According to CHGNet 0.3.0 (machine-learned potential), ordered Mg0.5Zn0.5O [#156] (2/2 SL) has a cell volume per atom of 12.3 Å^3/atom. At the DFT-r2SCAN level, NaAgSe [P4/nmm] (1 + 1 superlattice) shows a cell volume per atom of 23.3 Å^3/atom. According to DFT-PBEsol, AlGa3N2Sb2 [#8] has a cell volume per atom of 18.4 Å^3/atom. At the PW91 level, ZrTiSi2 [Pmn21] shows a cell volume per atom of 16.5 Å^3/atom. According to DFT-PBE, Al4As4GaInP2 [#25] (1/1 SL) has a cell volume per atom of 23.5 Å^3/atom. At the PET-MAD-S 1.6 (machine-learned potential) level, ZrTiN [Pmn21] shows a cell volume per atom of 14.2 Å^3/atom. At the MACE-MPA-0 (machine-learned potential) level, Fe3GeMn3Sn [#156] (2/2 SL) shows a cell volume per atom of 13.1 Å^3/atom. According to Tersoff (force field), diamond cubic Si [Fd-3m] has a cell volume per atom of 20.0 Å^3/atom. As measured, it has a volume of 20.02 Å³/atom (300 K, diffraction). According to EAM (force field), Fe4PdPtNi2 [P4/mmm] (2 + 2 superlattice) has a cell volume per atom of 12.1 Å^3/atom. At the PBE+D3(BJ) level, ordered Sr0.5Ca0.5H2 [#129] (2/2 SL) shows a cell volume per atom of 14.5 Å^3/atom. According to PBE+D3(BJ), O2SnZn [#129] (4/4 SL) has a cell volume per atom of 15.0 Å^3/atom. At the DFT-PBE level, HfMoSi4TiW [#25] (1/1 SL) shows a cell volume per atom of 15.5 Å^3/atom. At the SevenNet-l3i5 (machine-learned potential) level, NbRu4Sc2Ta [#129] (2/2 SL) shows a cell volume per atom of 16.2 Å^3/atom. According to PET-OMat-S (machine-learned potential), PtAg2Au2 [P2/c] (2 + 2 superlattice) has a cell volume per atom of 17.2 Å^3/atom. According to WC, In6AsPSb4 [P3m1] (1 + 1 superlattice) has a cell volume per atom of 32.5 Å^3/atom. According to DFT-PBE, In2SbAs [P3m1] (4 + 4 superlattice) has a cell volume per atom of 33.0 Å^3/atom. At the r2SCAN+D3(BJ) level, hcp elemental silver [#194] shows a cell volume per atom of 17.0 Å^3/atom. When Ag (P63/mmc) is measured, the volume is 17.81 Å³/atom (diffraction). According to PET-OMat-S (machine-learned potential), CuAu-ordered In0.5Ga0.5Sb (1/1 SL) has a cell volume per atom of 33.2 Å^3/atom. At the DFT-PBEsol level, Ba2SnGeO6 [P4/mmm] (2 + 2 superlattice) shows a cell volume per atom of 13.2 Å^3/atom. According to SevenNet-0 (machine-learned potential), ordered NbAs0.5P0.5 [#44] has a cell volume per atom of 17.2 Å^3/atom. At the DFT-PBEsol level, Cd2MgS2Se2Zn [#156] (2/2 SL) shows a cell volume per atom of 24.5 Å^3/atom. At the SevenNet-l3i5 (machine-learned potential) level, Co2CuNi [#10] shows a cell volume per atom of 11.2 Å^3/atom. At the DFT-PBE level, AlBIn2N4 [#156] (2/2 SL) shows a cell volume per atom of 12.1 Å^3/atom. At the DFT-PBEsol level, CoPdSi2 [#59] shows a cell volume per atom of 12.5 Å^3/atom. According to r2SCAN+rVV10, Ge2SSe2Sn2Te [#6] (1/1 SL) has a cell volume per atom of 26.0 Å^3/atom. According to DFT-PBEsol, AsGa2InSb2 [#156] has a cell volume per atom of 28.5 Å^3/atom. According to DFT-PBEsol, CNi3Zn [#221] has a cell volume per atom of 10.3 Å^3/atom. According to SevenNet-l3i5 (machine-learned potential), Zn4S2TeSe [P-4m2] (1 + 1 superlattice) has a cell volume per atom of 23.3 Å^3/atom. At the DFT-PBE level, NaLiNb2O6 [R3] shows a cell volume per atom of 11.9 Å^3/atom. According to PET-OMat-S (machine-learned potential), face-centered cubic rhodium metal has a cell volume per atom of 14.0 Å^3/atom. Experiment gives it a volume of 13.75 Å³/atom (diffraction). At the MACE-MPA-0 (machine-learned potential) level, MoN4Nb2Ti [#164] (1/1 SL) shows a cell volume per atom of 10.4 Å^3/atom. According to EAM (force field), Pt (platinum) [#225] has a cell volume per atom of 15.7 Å^3/atom. Measurements on it find a volume of 15.08 Å³/atom (diffraction).